Task: estimate the PBE0@PBE result for a sheet of monoclinic GaTe (space group C2/m) (1 layer).
Answer: calculated Eg 2.67 eV
Experiment gives GaTe (C2/m) a band gap of 1.67 eV (nanostructure, 4 layers, room-temperature photoluminescence peak).